Computed values

compound & symmetry & case & functional & remark & result & experiment \\
\hline
TiP₂ (titanium diphosphide) & Pnma & compare: mixture & GGA-PBEsol & - & volume in PBEsol 13.73 Å³ per atom; formation energy in PBEsol -0.963 eV per atom & - \\
In₇Ni₁₄Co & Amm2 & compare: mixture & GGA-PBEsol & - & volume in PBEsol 13.63 Å³ per atom; formation energy in PBEsol -0.097 eV per atom; largest moment on an atom in PBEsol 1.32 μB & - \\
B2 nickel beryllide & - & compare: elements & GGA-PBEsol & - & volume in PBEsol 8.62 Å³ per atom; formation energy in PBEsol -0.488 eV per atom & - \\
Ir₂Er₆CaPo₂ & Imm2 & compare: mixture & GGA-PBEsol & 4f levels left out & volume in PBEsol 26.38 Å³ per atom; formation energy in PBEsol -0.801 eV per atom & - \\
PbCsAsO₄ & Pnma & compare: structure & GGA-PBEsol & - & volume in PBEsol 18.79 Å³ per atom; formation energy in PBEsol -1.517 eV per atom & - \\
AuTeBr8 & P-1 & compare: elements & GGA-PBEsol & - & volume in PBEsol 33.61 Å³ per atom; formation energy in PBEsol -0.229 eV per atom & volume 33.77 Å³/atom (diffraction) \\
Pt₁₆Zr₆Si₇ & Fm-3m & compare: mixture & GGA-PBEsol & - & volume in PBEsol 15.54 Å³ per atom; formation energy in PBEsol -1.020 eV per atom & - \\
η-Zn₂Mg & P6₃/mmc & compare: elements & GGA-PBEsol & - & volume in PBEsol 15.86 Å³ per atom; formation energy in PBEsol -0.149 eV per atom & volume 16.23 Å³/atom (diffraction), formation enthalpy -32.7 kJ/mol, or -0.113 eV/atom (Zn2Mg type (C14), 298 K) \\
AuPtCa₂ & Fm-3m & compare: structure & GGA-PBEsol & - & volume in PBEsol 21.44 Å³ per atom; formation energy in PBEsol -0.785 eV per atom & - \\
BiPd₂Y & Fm-3m & compare: mixture & GGA-PBEsol & - & volume in PBEsol 19.93 Å³ per atom; formation energy in PBEsol -0.759 eV per atom & - \\
Pd₃Sb & Fm-3m & compare: mixture & GGA-PBEsol & - & volume in PBEsol 15.89 Å³ per atom; formation energy in PBEsol -0.385 eV per atom & - \\
Zn₂Ba & Imma & compare: mixture & GGA-PBEsol & - & volume in PBEsol 24.41 Å³ per atom; formation energy in PBEsol -0.180 eV per atom & - \\
PaB₁₂ & Fm-3m & compare: mixture & GGA-PBEsol & - & volume in PBEsol 7.99 Å³ per atom; formation energy in PBEsol -0.309 eV per atom & - \\
DyLi₃S₃ & P-31m & compare: mixture & GGA-PBEsol & 4f levels left out & volume in PBEsol 18.58 Å³ per atom; formation energy in PBEsol -1.622 eV per atom & - \\
SnLiF₃ & R3m & compare: mixture & GGA-PBEsol & - & volume in PBEsol 13.24 Å³ per atom; formation energy in PBEsol -2.516 eV per atom & - \\
defect chalcopyrite cadmium indium telluride & I-4 & compare: elements & GGA-PBEsol & - & volume in PBEsol 34.47 Å³ per atom; formation energy in PBEsol -0.322 eV per atom & volume 34.10 Å³/atom (diffraction) \\
Li₂CaSiO₄ (lithium calcium silicate) & I-42m & compare: mixture & GGA-PBEsol & - & volume in PBEsol 10.16 Å³ per atom; formation energy in PBEsol -2.751 eV per atom & volume 10.33 Å³/atom (diffraction) \\
La₂H₃Se & P-3m1 & compare: mixture & GGA-PBEsol & - & volume in PBEsol 16.01 Å³ per atom; formation energy in PBEsol -1.084 eV per atom & - \\
AlB2-type tantalum diboride & P6/mmm & compare: elements & GGA-PBEsol & - & volume in PBEsol 9.03 Å³ per atom; formation energy in PBEsol -0.716 eV per atom & volume 8.93 Å³/atom (diffraction), formation enthalpy -0.6726 eV/atom (298 K, calorimetry) \\
NaTl-type InLi & - & compare: mixture & GGA-PBEsol & - & volume in PBEsol 19.47 Å³ per atom; formation energy in PBEsol -0.302 eV per atom & volume 19.53 Å³/atom (diffraction) \\
Al₃Sc₃Fe₂O₁₂ & Ia-3d & compare: mixture & GGA-PBEsol & - & volume in PBEsol 10.31 Å³ per atom; formation energy in PBEsol -2.727 eV per atom; largest moment on an atom in PBEsol 3.78 μB & - \\
Na₂CrO₄ (disodium chromate) & Fd-3m & compare: structure & GGA-PBEsol & - & volume in PBEsol 12.40 Å³ per atom; formation energy in PBEsol -1.932 eV per atom & Na2CrO4 (Cmcm): volume 13.84 Å³/atom (diffraction), formation enthalpy -1342.2 kJ/mol (298 K) \\
Sc3CNF2 & P21/m & compare: mixture & GGA-PBEsol & - & volume in PBEsol 13.34 Å³ per atom; formation energy in PBEsol -2.350 eV per atom & - \\
Pd₂MgGd & Fm-3m & compare: mixture & GGA-PBEsol & - & volume in PBEsol 18.79 Å³ per atom; formation energy in PBEsol -0.730 eV per atom; largest moment on an atom in PBEsol 6.96 μB & - \\